Relaxed structures from a DFT study of Ag on Zr's site in PbZrO3 (Pbam)

They can include metastable forms and reference structures, such as a clean host or a free molecule. Learned potentials proposed many of the starting structures, and made any amorphous part.

A periodic cell (AgO48Pb16Zr15, charge -3), relaxed in r2SCAN:
80
Lattice="-5.9157 0 8.2202 5.9157 0 8.2202 0 11.8259 0" pbc="T T T"
Ag 0.898 4.545 1.715
O -0.108 8.925 1.775
O 0.283 2.419 1.928
Zr -1.492 7.466 2.09
O -0.147 11.63 2.367
O -0.138 6.16 2.788
Pb 1.224 1.683 3.875
Pb -1.599 4.595 4.006
Pb 1.61 7.206 3.995
O -1.339 1.709 4.113
O -1.766 7.945 4.146
O 1.322 10.015 4.122
O 1.67 4.001 4.228
Pb -1.179 10.482 4.173
O -2.86 5.868 5.613
O 0.003 5.934 5.933
O 2.947 5.938 5.886
O -0.009 11.776 5.915
O -2.902 11.752 6.046
Zr 1.562 10.374 6.14
O 3.045 11.767 6.051
Zr -1.511 1.473 6.15
Zr 4.406 1.482 6.151
Zr 1.419 4.441 6.183
Zr -1.448 7.396 6.15
Zr -4.377 10.355 6.2
O -2.844 2.992 6.442
O -3.234 8.647 6.415
O -0.15 8.964 6.425
O 0.133 2.847 6.455
O 3.081 3.01 6.536
O 2.825 8.771 6.474
O -3.947 4.957 7.995
Pb 1.766 7.444 8.145
O -1.167 1.094 8.23
O 4.724 1.093 8.205
Pb -4.659 1.532 8.236
Pb 1.249 1.514 8.162
Pb 4.164 4.368 8.171
O 1.809 4.791 8.241
O -1.761 7.096 8.197
Pb -1.183 10.287 8.163
Pb 4.708 10.304 8.237
O -4.726 10.708 8.225
O 1.199 10.691 8.225
Pb -1.801 4.362 8.253
O 4.188 7.032 8.258
Pb -4.163 7.313 8.335
O -2.588 3.098 10.045
O 3.205 3.092 9.985
O 2.757 8.761 9.997
O -0.151 9.014 9.978
O 0.309 2.712 10.07
O -3.048 8.829 10.053
Zr -1.508 1.402 10.256
Zr 4.367 1.416 10.257
Zr 1.437 4.438 10.285
O -0.014 5.872 10.343
Zr -1.394 7.403 10.293
Zr -4.394 10.335 10.298
Zr 1.495 10.343 10.281
O -3.071 0.098 10.391
O 2.86 0.025 10.456
O 2.973 5.889 10.677
O -2.973 6.101 10.65
O -0.026 11.774 10.692
Pb -2.029 4.383 11.968
Pb 1.177 1.475 12.238
O -1.336 1.8 12.33
O 1.583 4.026 12.291
O -1.404 7.769 12.345
Pb 1.753 7.402 12.424
O 1.317 9.963 12.352
Pb -1.152 10.293 12.453
O 0.049 0.025 14.021
Zr 1.439 4.43 14.31
O 0.119 6.017 14.278
Zr -1.426 7.346 14.362
O -0.243 9.075 14.611
O 0.121 2.895 14.696

A periodic cell (AgO48Pb16Zr15, charge -1), relaxed in r2SCAN with forces of up to 0.25 eV/Å left:
80
Lattice="-5.9157 0 8.2202 5.9157 0 8.2202 0 11.8259 0" pbc="T T T"
O 0.3 2.77 1.842
O -0.198 9.031 1.831
O -0.009 0.024 2.395
O -0.199 6.109 2.63
Pb 1.157 1.539 3.938
Pb -1.559 4.611 3.916
Pb 1.544 7.187 4.013
O -1.312 1.798 4.094
O 1.506 4.11 4.069
O 1.315 10.014 4.102
Pb -1.147 10.437 4.141
O -1.802 7.883 4.154
O 0.042 0.022 5.814
O -2.956 5.867 5.791
O -0.016 5.949 5.886
O 2.895 5.943 5.885
O -2.844 11.718 6.044
O 3.035 11.774 6.022
Zr -1.522 1.495 6.131
Zr 4.407 1.489 6.137
Zr 1.432 4.446 6.137
Zr 1.547 10.374 6.129
Zr -1.479 7.388 6.162
Zr -4.36 10.374 6.182
O 0.119 2.868 6.415
O -2.898 2.969 6.449
O 3.08 3.054 6.378
O -0.207 9.005 6.389
O -3.233 8.666 6.451
O 2.814 8.785 6.489
Pb 1.255 1.525 8.114
Pb 4.193 4.409 8.125
O -1.129 1.095 8.203
O 4.719 1.178 8.219
Pb -4.678 1.607 8.211
Pb -1.753 4.391 8.205
O -4.152 4.731 8.248
O 1.732 4.726 8.2
O -1.804 7.038 8.206
O 4.145 7.021 8.248
Pb 1.747 7.467 8.161
Pb -1.215 10.309 8.157
Pb 4.704 10.324 8.163
O -4.731 10.663 8.217
O 1.157 10.7 8.21
Pb -4.204 7.351 8.273
O -3.114 8.758 10.02
O 2.736 8.792 9.953
O -0.142 8.922 9.992
O 0.415 2.638 10.084
O -2.365 3.152 10.09
O 3.247 3.192 10.085
Zr -1.467 1.374 10.241
Zr 4.366 1.48 10.254
Ag -4.444 4.426 10.256
Zr 1.438 4.45 10.266
O -0.193 5.727 10.343
Zr -1.44 7.413 10.267
Zr 4.391 7.484 10.281
Zr -4.383 10.352 10.272
Zr 1.51 10.374 10.268
O -3.012 0.06 10.416
O 2.898 0.076 10.403
O -3.124 5.96 10.605
O 2.851 5.965 10.685
O -0.025 11.736 10.714
Pb -1.754 4.377 12.044
Pb 1.191 1.538 12.22
O -1.257 1.836 12.326
O 1.375 4.076 12.327
O -1.53 7.643 12.309
O 1.363 9.958 12.337
Pb 1.746 7.402 12.423
Pb -1.134 10.319 12.459
O 0.015 11.815 14.044
Zr 1.433 4.43 14.337
Zr -1.466 7.343 14.35
O 0.029 5.945 14.365
O -0.236 9.029 14.566
O 0.118 2.866 14.706

A periodic cell (AgO48Pb16Zr15, charge -1, atomic moments summing to 1.9 μB), relaxed in r2SCAN with forces of up to 0.15 eV/Å left:
80
Lattice="-5.9157 0 8.2202 5.9157 0 8.2202 0 11.8259 0" pbc="T T T"
O -0.158 8.971 1.803
O 0.23 2.668 1.884
Ag 1.455 4.448 2.05
Zr -1.444 7.395 2.072
O -0.075 5.942 2.333
O -0.066 11.766 2.42
Pb 1.152 1.581 3.917
Pb -1.712 4.516 3.988
O -1.352 1.809 4.118
Pb 1.721 7.281 4.071
O -1.651 7.775 4.127
O 1.317 9.989 4.12
O 1.636 4.023 4.176
Pb -1.158 10.406 4.161
O -2.906 5.856 5.753
O 2.96 5.909 5.806
O -0.001 11.819 5.843
O 0.032 5.949 5.994
O -2.904 11.762 6.025
O 3.029 11.762 6.053
Zr -1.527 1.48 6.155
Zr 4.381 1.477 6.173
Zr 1.415 4.442 6.196
Zr -1.436 7.371 6.177
Zr -4.378 10.363 6.189
Zr 1.536 10.373 6.156
O -3.219 8.663 6.365
O 2.761 8.736 6.442
O -0.212 9.009 6.412
O 0.125 2.865 6.468
O -2.852 3.016 6.471
O 3.102 3.055 6.462
O -1.181 1.111 8.232
O 4.717 1.131 8.228
Pb 1.197 1.528 8.196
Pb -4.694 1.577 8.247
Pb -1.807 4.379 8.226
Pb 4.19 4.38 8.222
O 1.796 4.785 8.235
O -4.122 4.862 8.161
O 4.144 7.038 8.225
O -1.799 7.069 8.223
Pb 1.751 7.458 8.217
Pb -1.209 10.311 8.198
Pb 4.689 10.297 8.234
O -4.74 10.674 8.222
O 1.167 10.688 8.229
Pb -4.201 7.353 8.278
O 3.176 3.123 10.047
O 2.791 8.77 10.009
O -0.161 8.99 10.014
O 0.218 2.785 10.052
O -2.709 3.097 10.057
O -3.123 8.76 10.052
Zr -1.522 1.423 10.277
Zr 4.355 1.452 10.274
Zr 1.408 4.459 10.287
Zr -1.419 7.41 10.281
Zr -4.396 10.339 10.286
Zr 1.513 10.346 10.29
O 2.891 0.035 10.441
O -3.035 0.059 10.415
O -0.046 5.88 10.396
O 2.935 5.92 10.673
O -2.972 5.984 10.691
O -0.024 11.809 10.666
Pb -1.89 4.418 12.223
Pb 1.158 1.446 12.296
O -1.34 1.827 12.338
O 1.595 4.056 12.32
O -1.6 7.758 12.332
O 1.316 9.982 12.342
Pb 1.79 7.39 12.426
Pb -1.158 10.321 12.445
O 0.036 0.033 14.018
O 0.069 5.991 14.246
Zr 1.425 4.435 14.35
Zr -1.445 7.363 14.372
O -0.257 9.065 14.58
O 0.13 2.872 14.671

A periodic cell (AgO48Pb16Zr15, charge +1), relaxed in r2SCAN with forces of up to 0.14 eV/Å left:
80
Lattice="-5.9157 0 8.2202 5.9157 0 8.2202 0 11.8259 0" pbc="T T T"
O 0.276 2.846 1.799
O -0.13 8.956 1.794
Zr -1.417 7.381 2.052
O -0.045 5.793 2.223
O -0.03 0.014 2.394
Pb 1.164 1.538 3.997
Pb -1.698 4.459 3.98
O -1.305 1.875 4.095
O 1.54 4.057 4.055
Pb 1.754 7.355 4.142
O -1.623 7.709 4.11
O 1.331 10.018 4.106
Pb -1.121 10.372 4.167
O 0 0.008 5.82
O 2.938 5.922 5.766
O -2.95 5.887 5.859
O 0.035 5.948 6.021
O -2.923 11.809 5.982
O 3.025 11.791 6.035
Zr -1.524 1.495 6.145
Zr 4.384 1.496 6.17
Zr 1.438 4.459 6.189
Zr -1.417 7.375 6.175
Zr -4.361 10.375 6.166
Zr 1.551 10.388 6.159
O 3.13 3.11 6.327
O 0.164 2.856 6.409
O -3.175 8.705 6.355
O 2.757 8.729 6.412
O -0.207 9.027 6.384
O -2.828 3.056 6.456
O -1.191 1.163 8.22
O 4.729 1.221 8.234
Pb -4.665 1.581 8.226
Pb 1.186 1.552 8.193
Pb -1.742 4.415 8.195
O 1.778 4.752 8.209
O -1.792 7.046 8.225
O 4.157 7.024 8.215
Pb -4.18 7.428 8.239
Pb 1.764 7.46 8.227
Pb -1.197 10.33 8.189
Pb 4.726 10.293 8.229
O -4.728 10.67 8.205
O 1.178 10.697 8.222
Pb 4.235 4.392 8.25
O -4.161 4.819 8.277
O 0.171 2.835 10.017
O -3.098 8.775 10.011
O 2.853 8.788 10.019
O -0.118 8.953 9.991
O -2.789 3.177 10.092
O 3.194 3.162 10.101
Zr -1.504 1.44 10.29
Zr 4.337 1.446 10.275
Ag -4.402 4.454 10.278
Zr 1.41 4.471 10.276
Zr -1.403 7.434 10.259
Zr -4.367 10.363 10.274
Zr 1.531 10.354 10.281
O -3.019 0.084 10.401
O 2.902 0.058 10.426
O -0.065 5.877 10.392
O 2.941 5.941 10.624
O -0.044 11.82 10.63
O -3.048 5.926 10.685
O -1.313 1.855 12.325
O 1.565 4.102 12.331
Pb -1.793 4.454 12.301
O -1.661 7.706 12.305
O 1.318 9.991 12.319
Pb 1.154 1.48 12.357
Pb 1.825 7.388 12.4
Pb -1.16 10.363 12.445
O 0.015 0.019 13.995
Zr 1.437 4.443 14.341
O 0.01 5.928 14.254
Zr -1.435 7.366 14.373
O 0.191 2.826 14.623
O -0.237 9.042 14.561

A periodic cell (AgO48Pb16Zr15, charge -2, atomic moments summing to 1 μB), relaxed in r2SCAN with forces of up to 0.19 eV/Å left:
80
Lattice="-5.9157 0 8.2202 5.9157 0 8.2202 0 11.8259 0" pbc="T T T"
O -0.153 8.983 1.808
O 0.25 2.641 1.877
Ag 1.383 4.459 1.994
Zr -1.496 7.465 2.078
O -0.062 11.763 2.387
O -0.165 6.106 2.676
Pb 1.168 1.601 3.898
Pb -1.612 4.59 3.964
Pb 1.563 7.187 4.03
O -1.338 1.74 4.105
O -1.762 7.901 4.149
O 1.321 10.015 4.111
Pb -1.156 10.461 4.148
O 1.658 4.023 4.181
O -2.894 5.854 5.687
O 0.007 5.939 5.898
O 2.933 5.936 5.866
O 0.009 11.802 5.862
O -2.874 11.731 6.041
O 3.035 11.771 6.037
Zr -1.518 1.483 6.147
Zr 4.407 1.48 6.147
Zr 1.551 10.368 6.135
Zr 1.43 4.435 6.171
Zr -1.463 7.384 6.159
Zr -4.37 10.362 6.193
O 0.131 2.853 6.436
O -2.87 2.977 6.443
O -3.239 8.647 6.422
O -0.179 8.977 6.412
O 3.097 3.034 6.489
O 2.816 8.777 6.48
Pb 1.253 1.508 8.145
O -4.061 4.853 8.111
O -1.149 1.091 8.218
O 4.725 1.124 8.211
Pb -4.695 1.571 8.231
Pb -1.784 4.38 8.215
Pb 4.181 4.369 8.177
O 1.788 4.766 8.226
O -1.792 7.049 8.198
O 4.178 7.04 8.25
Pb 1.759 7.461 8.177
Pb -1.193 10.284 8.167
Pb 4.699 10.305 8.212
O -4.731 10.689 8.22
O 1.18 10.697 8.217
Pb -4.186 7.317 8.297
O 3.216 3.139 10.029
O -3.065 8.811 10.018
O 2.755 8.78 9.979
O -0.134 8.949 9.965
O 0.362 2.672 10.078
O -2.452 3.138 10.069
Zr -1.487 1.388 10.249
Zr 4.368 1.456 10.256
Zr 1.424 4.444 10.277
O -0.117 5.794 10.338
Zr -1.432 7.405 10.286
Zr -4.385 10.338 10.283
Zr 1.498 10.353 10.279
O -3.061 0.101 10.404
O 2.872 0.055 10.421
O -3.049 6.043 10.64
O 2.911 5.93 10.682
O -0.033 11.75 10.7
Pb -1.893 4.374 12.06
Pb 1.186 1.502 12.227
O -1.309 1.826 12.331
O 1.512 4.045 12.305
O -1.463 7.726 12.326
O 1.335 9.96 12.346
Pb 1.747 7.394 12.428
Pb -1.145 10.299 12.473
O 0.037 0.014 14.031
Zr 1.437 4.427 14.333
O 0.096 6.005 14.298
Zr -1.449 7.342 14.356
O -0.25 9.064 14.586
O 0.119 2.884 14.695

A periodic cell (AgO48Pb16Zr15, atomic moments summing to 0.9 μB), relaxed in r2SCAN with forces of up to 0.17 eV/Å left:
80
Lattice="-5.9157 0 8.2202 5.9157 0 8.2202 0 11.8259 0" pbc="T T T"
O 0.295 2.795 1.838
O -0.149 8.965 1.8
Zr -1.478 7.429 2.054
O -0.214 5.847 2.292
O -0.032 0.005 2.389
Pb -1.626 4.528 3.888
Pb 1.169 1.544 3.961
O -1.306 1.84 4.093
O 1.542 4.063 4.073
Pb 1.736 7.33 4.136
O -1.69 7.762 4.12
O 1.328 10.006 4.103
Pb -1.137 10.389 4.172
O 0.027 0.017 5.808
O -2.946 5.868 5.823
O 2.934 5.91 5.793
O 0.033 5.963 5.975
O -2.859 11.739 6.018
O 3.055 11.755 6.031
Zr -1.521 1.497 6.135
Zr 4.396 1.496 6.159
Zr 1.43 4.453 6.17
Zr -1.444 7.366 6.168
Zr -4.362 10.375 6.171
Zr 1.547 10.386 6.151
O 0.132 2.866 6.423
O 3.091 3.064 6.358
O -3.221 8.667 6.377
O 2.738 8.719 6.405
O -0.234 9.034 6.369
O -2.879 2.995 6.472
O -1.158 1.119 8.21
O 4.717 1.192 8.229
Pb 1.215 1.543 8.156
Pb -4.673 1.602 8.213
Pb -1.765 4.396 8.205
Pb 4.22 4.407 8.211
O 1.763 4.741 8.208
O -1.802 7.048 8.217
O 4.126 7.023 8.211
Pb 1.738 7.477 8.206
Pb -1.21 10.319 8.179
Pb 4.714 10.306 8.214
O -4.733 10.661 8.208
O 1.163 10.692 8.213
O -4.165 4.787 8.257
Pb -4.2 7.374 8.266
O -3.102 8.77 10.017
O 2.82 8.81 9.95
O -0.113 8.916 9.99
O 0.282 2.733 10.051
O -2.61 3.136 10.084
O 3.231 3.19 10.11
Zr -1.492 1.402 10.263
Zr 4.349 1.451 10.266
Ag -4.432 4.446 10.277
Zr 1.406 4.472 10.276
Zr -1.424 7.423 10.262
Zr -4.38 10.348 10.271
Zr 1.516 10.356 10.282
O -3.019 0.063 10.399
O 2.885 0.076 10.413
O -0.16 5.787 10.369
O -3.105 5.951 10.637
O 2.857 5.974 10.655
O -0.036 11.767 10.663
Pb -1.815 4.403 12.184
Pb 1.157 1.502 12.273
O -1.293 1.84 12.322
O 1.475 4.081 12.328
O -1.659 7.684 12.306
O 1.351 9.975 12.326
Pb 1.772 7.388 12.458
Pb -1.161 10.349 12.478
O 0.033 0.017 14.01
Zr 1.438 4.43 14.338
O 0.045 5.966 14.29
Zr -1.448 7.351 14.371
O -0.26 9.048 14.546
O 0.141 2.858 14.67

A periodic cell (AgO48Pb16Zr15, charge -4, atomic moments summing to 0.6 μB), relaxed in r2SCAN with forces of up to 0.12 eV/Å left:
80
Lattice="-5.9157 0 8.2202 5.9157 0 8.2202 0 11.8259 0" pbc="T T T"
Ag 0.731 4.615 1.658
O -0.056 8.863 1.753
O 0.306 2.375 1.978
Zr -1.471 7.443 2.11
O -0.204 11.556 2.286
O -0.134 6.237 3.013
Pb 1.255 1.704 3.917
Pb -1.532 4.572 3.983
O -1.329 1.643 4.111
Pb 1.643 7.272 4.059
O -1.819 7.995 4.146
O 1.32 10.064 4.116
O 1.614 4 4.201
Pb -1.189 10.508 4.175
O -2.856 5.867 5.597
O 2.919 5.955 5.816
O 0.005 5.937 5.967
O -2.889 11.731 6.045
O 3.11 11.699 6.041
O 0.014 11.786 5.957
Zr -1.457 7.392 6.146
Zr 1.574 10.38 6.147
Zr -1.514 1.468 6.155
Zr 4.395 1.506 6.152
Zr 1.443 4.44 6.194
Zr -4.373 10.344 6.209
O 2.93 2.855 6.426
O -2.866 2.968 6.415
O -3.223 8.655 6.426
O -0.149 8.963 6.415
O 0.087 2.873 6.458
O 2.808 8.745 6.453
O -3.899 4.923 7.992
Pb 1.271 1.546 8.13
O -1.192 1.093 8.227
O 4.722 1.101 8.2
Pb -1.76 4.358 8.24
Pb 4.317 4.505 8.174
O 1.744 4.8 8.237
O -1.746 7.082 8.193
Pb 1.745 7.447 8.164
Pb -1.17 10.28 8.163
O -4.718 10.721 8.221
O 1.232 10.675 8.225
Pb -4.648 1.573 8.26
O 4.169 7.032 8.255
Pb 4.725 10.332 8.297
Pb -4.162 7.25 8.392
O -0.098 8.965 9.935
O -2.594 3.097 10.034
O 3.166 3.061 9.989
O 2.803 8.772 10.003
O 0.297 2.706 10.059
O -2.999 8.87 10.053
Zr -1.505 1.404 10.248
Zr 4.364 1.429 10.248
Zr 1.45 4.426 10.266
O -0.034 5.852 10.347
Zr -1.385 7.401 10.294
Zr -4.382 10.339 10.293
Zr 1.506 10.336 10.286
O -3.09 0.121 10.384
O 2.858 0.021 10.465
O -3.01 6.135 10.627
O 2.974 5.894 10.679
O -0.037 11.749 10.677
Pb -2.079 4.398 11.934
Pb 1.173 1.476 12.227
O -1.325 1.799 12.32
O 1.529 4.029 12.288
O -1.373 7.751 12.343
Pb 1.766 7.405 12.408
O 1.331 9.95 12.35
Pb -1.154 10.326 12.503
O 0.064 0.024 13.993
Zr 1.457 4.432 14.297
O 0.116 6.011 14.345
Zr -1.429 7.352 14.359
O -0.251 9.077 14.607
O 0.097 2.921 14.701

A periodic cell (AgO48Pb16Zr15, charge -3), relaxed in r2SCAN with forces of up to 0.11 eV/Å left:
80
Lattice="-5.9157 0 8.2202 5.9157 0 8.2202 0 11.8259 0" pbc="T T T"
O -0.333 9.212 1.837
O 0.297 2.459 1.923
Ag 0.548 4.529 2.051
O 0.305 6.603 2.138
Zr 1.482 10.363 2.068
O -0.026 11.793 2.535
Pb 1.228 1.638 3.901
Pb 1.738 7.331 3.865
O -1.373 1.861 4.133
O -1.594 7.781 4.124
O 1.294 9.97 4.133
Pb -1.177 10.419 4.102
Pb -1.778 4.48 4.173
O 1.683 4.057 4.251
O -2.907 5.923 5.751
O -0.03 11.81 5.863
O -2.953 0.024 6.039
O 0.001 5.937 6.032
O 2.998 5.911 5.979
Zr 1.532 10.394 6.136
O 3.01 11.798 6.066
Zr -1.504 1.494 6.174
Zr 4.377 1.49 6.177
Zr 1.411 4.471 6.196
Zr -1.418 7.405 6.189
O -3.138 8.75 6.248
Zr -4.363 10.373 6.206
O 0.146 2.86 6.503
O -2.809 3.075 6.453
O 2.83 8.809 6.452
O -0.133 8.99 6.454
O 3.064 3.003 6.567
O -4.11 4.886 8.105
Pb 1.758 7.449 8.096
O -1.182 1.1 8.247
O 4.758 1.106 8.233
Pb -4.654 1.587 8.239
Pb 1.237 1.599 8.218
Pb 4.133 4.428 8.175
O 4.191 7.115 8.231
O -1.728 7.224 8.231
Pb -1.199 10.305 8.153
Pb 4.645 10.33 8.157
O -4.716 10.71 8.236
O 1.17 10.704 8.226
O 1.808 4.821 8.272
Pb -1.919 4.401 8.383
Pb -4.267 7.224 8.43
O 3.154 3.058 9.979
O 2.695 8.734 10.011
O 0.229 2.855 10.06
O -2.654 3.045 10.098
O -0.258 9.157 10.064
O -3.214 8.719 10.205
Zr -1.499 1.408 10.285
Zr 4.375 1.449 10.284
Zr 1.459 4.473 10.303
Zr -1.351 7.411 10.277
Zr 4.412 7.494 10.29
Zr 1.507 10.376 10.271
O -3.001 0.028 10.423
O 0.13 6.019 10.403
O 3.002 11.759 10.456
O 3.122 5.844 10.644
O -2.833 6.017 10.574
O 0.085 0.072 10.692
Pb -2.039 4.37 11.999
O 1.723 4.082 12.328
O -1.478 7.787 12.342
O 1.302 10.008 12.341
Pb 1.163 1.456 12.37
O -1.34 1.799 12.358
Pb -1.137 10.284 12.409
Pb 1.783 7.456 12.495
O 0.046 0.05 14.031
O 0.12 6.049 14.243
Zr 1.408 4.463 14.375
Zr -1.437 7.368 14.356
O -0.215 9.086 14.577
O 0.128 2.89 14.659

A periodic cell (AgO48Pb16Zr15, charge -4, atomic moments summing to 0.6 μB), relaxed in r2SCAN:
80
Lattice="-5.9157 0 8.2202 5.9157 0 8.2202 0 11.8259 0" pbc="T T T"
O 0.286 2.431 1.85
O -0.402 9.252 1.831
O 0.423 6.784 1.988
Ag 0.509 4.596 2.095
O -0.014 11.778 2.522
Pb 1.256 1.648 3.81
Pb 1.722 7.306 3.827
Pb -1.674 4.436 4.035
Pb -1.201 10.384 4.027
O -1.329 1.827 4.116
O -1.514 7.719 4.089
O 1.284 9.921 4.105
O 1.644 4.043 4.223
O -2.973 5.946 5.74
O 2.976 5.886 5.912
O -0.067 11.732 5.895
O -2.988 0.03 5.989
O -0.024 5.862 6.038
O 3.017 11.734 6.01
Zr 1.524 10.353 6.102
Zr -1.513 1.479 6.151
Zr 4.35 1.467 6.16
Zr 1.424 4.429 6.197
Zr -1.423 7.353 6.15
O -3.032 8.808 6.22
Zr -4.348 10.329 6.164
O 0.128 2.827 6.504
O 3.014 2.931 6.48
O -2.889 2.983 6.538
O 2.847 8.776 6.466
O -0.078 8.896 6.475
O -4.17 4.896 8.106
Pb 1.736 7.427 8.105
Pb -1.185 10.267 8.084
Pb 4.618 10.297 8.117
O -1.191 1.055 8.224
O 4.696 1.069 8.208
Pb -4.638 1.548 8.191
Pb 1.216 1.562 8.187
Pb 4.216 4.452 8.244
O 4.189 7.005 8.216
O -1.749 7.177 8.203
O -4.702 10.644 8.205
O 1.2 10.682 8.202
O 1.844 4.777 8.261
Pb -4.283 7.243 8.277
Pb -1.988 4.386 8.434
O 2.742 8.725 9.946
O 0.179 2.834 9.984
O -0.218 9.096 10.01
O -2.701 2.977 10.114
O 3.14 3.05 10.067
Zr -1.386 7.397 10.242
O -3.2 8.699 10.18
Zr 1.517 10.34 10.247
Zr -1.499 1.367 10.26
Zr 4.375 1.424 10.252
Zr 1.415 4.438 10.286
Zr 4.432 7.444 10.27
Zr -4.442 10.33 10.251
O 0.091 5.993 10.36
O -2.999 11.806 10.402
O 3.03 11.709 10.457
O -2.811 5.95 10.584
O 0.097 0.042 10.656
O 2.964 5.929 10.689
Pb -2.046 4.341 12.032
O -1.317 1.75 12.332
O 1.54 4.073 12.306
O -1.472 7.764 12.319
O 1.3 9.976 12.308
Pb 1.149 1.429 12.389
Pb 1.744 7.308 12.406
Pb -1.127 10.268 12.402
O 0.032 11.825 14.005
O 0.081 5.985 14.231
Zr 1.423 4.416 14.349
Zr -1.456 7.324 14.325
O 0.128 2.833 14.65
O -0.198 9.027 14.558

A periodic cell (AgO48Pb16Zr15, charge -4, atomic moments summing to 0.6 μB), relaxed in r2SCAN with forces of up to 0.14 eV/Å left:
80
Lattice="-5.9157 0 8.2202 5.9157 0 8.2202 0 11.8259 0" pbc="T T T"
Ag 0.817 4.415 1.589
O -0.024 8.789 1.784
Zr -1.471 7.416 2.09
O -0.307 11.447 2.245
O 0.249 2.284 2.351
O -0.137 6.059 2.778
Pb -1.581 4.501 3.942
Pb 1.582 7.134 3.979
O -1.718 1.468 4.149
Pb 1.412 1.657 4.138
O -1.743 7.913 4.125
O 1.306 10.035 4.123
O 1.733 3.975 4.205
Pb -1.201 10.464 4.232
O -2.824 5.822 5.561
O 2.937 5.909 5.843
O 0.031 5.917 5.898
O 0.016 11.782 5.89
Zr -1.438 7.348 6.134
O 3.084 11.693 6.097
Zr -1.549 1.429 6.177
Zr 1.44 4.403 6.18
Zr -4.393 10.329 6.236
Zr 1.567 10.337 6.151
O -2.843 11.614 6.186
O 0.096 2.806 6.256
O -3.26 8.566 6.369
O -0.179 8.961 6.406
O -2.882 2.939 6.49
O 3.019 2.892 6.485
O 2.795 8.709 6.456
O -3.863 4.993 7.947
Pb 4.283 4.322 8.136
O -1.126 1.077 8.241
O 4.75 1.175 8.233
Pb 1.29 1.431 8.173
Pb -1.749 4.362 8.225
O 1.67 4.705 8.223
O 4.21 6.994 8.248
O -1.733 7.069 8.178
Pb 1.786 7.408 8.173
Pb -1.207 10.255 8.179
O -4.723 10.57 8.241
O 1.177 10.688 8.207
Pb -4.159 7.297 8.344
Pb 4.744 10.328 8.345
Pb -4.661 1.846 8.423
O -0.058 8.891 9.907
O -2.559 3.085 9.993
O 3.233 3.09 9.976
O 2.834 8.789 9.962
O 0.347 2.622 10.147
O -2.981 8.854 10.056
O 2.706 0.094 10.319
Zr -1.515 1.353 10.267
Zr 4.355 1.373 10.307
Zr 1.455 4.404 10.255
Zr -1.387 7.371 10.297
Zr -4.389 10.309 10.306
Zr 1.475 10.298 10.287
O -3.132 0.113 10.404
O -0.042 5.8 10.351
O 2.963 5.864 10.636
O -2.987 6.079 10.62
O -0.117 11.656 10.673
Pb -1.999 4.361 11.941
Pb 1.258 1.475 12.175
O -1.431 1.736 12.32
O 1.647 3.963 12.276
O -1.382 7.72 12.332
O 1.363 9.952 12.344
Pb 1.759 7.415 12.458
Pb -1.178 10.302 12.529
O 0.044 11.793 14.016
Zr 1.471 4.423 14.275
O 0.143 6.002 14.27
Zr -1.466 1.458 14.385
Zr -1.429 7.324 14.358
O 0.085 2.924 14.568
O -0.253 9.029 14.571
